Simulation summary

La2NbAsO8 (space group I-4m2, tetragonal) | HSE06 | calculated band gap: 6.10 eV
Ga3N2As (space group P3m1, trigonal), -1% biaxial strain in the (10-10) plane | PBEsol+D3(BJ) | calculated band gap: 0.00 eV
ScTaMo4 (space group F-43m, cubic) | r²SCAN | calculated band gap: 0.00 eV
Mn (space group R-3m) | WC | calculated band gap: 0.00 eV [measured: Mn (β, P4132): band gap 0 eV (metallic, no gap)]
MoPt (space group Pmma, orthorhombic), -0.5% uniaxial strain along [001] | LDA (VWN) | calculated band gap: 0.00 eV
YLuBiO2 (space group I4mm, tetragonal) | HSE06 | calculated band gap: 0.00 eV
InAu2Al (space group P4/mmm, tetragonal) | rMS-RPBEl | calculated band gap: 0.00 eV
PtFe2Ni (space group R-3m, rhombohedral) | HSE06 | calculated band gap: 0.00 eV
AlInAsBi (space group Pmm2, orthorhombic), on the lattice of AlInSbBi | HSE06 | calculated band gap: 0.00 eV
TlPO4 (thallium(III) phosphate) (space group Cmcm, orthorhombic) | LDA | calculated band gap: 0.85 eV
AgInSTe (space group I2_12_12_1, orthorhombic) | HSE06 | calculated band gap: 1.16 eV
SnGeSi (space group Imm2, orthorhombic) | HSE06 (remark: doubtful: it relaxed to a cell whose proportions differ from the given one's by over 8%) | calculated band gap: 0.00 eV
KLi2P (space group Pmmn, orthorhombic) | PBEsol | calculated band gap: 1.02 eV
Cu2TlAlSeS3 (space group P1, triclinic) | HSEsol | calculated band gap: 1.19 eV
Al7P6As (space group R3m, rhombohedral) | HSE06 | calculated band gap: 1.96 eV
Al4SiC4 (space group P6_3mc, hexagonal) | LC-ωPBE | calculated band gap: 6.75 eV [measured: band gap 2.5 eV (hexagonal wurtzite-type Al4SiC4, phase modulated spectroscopic ellipsometry)]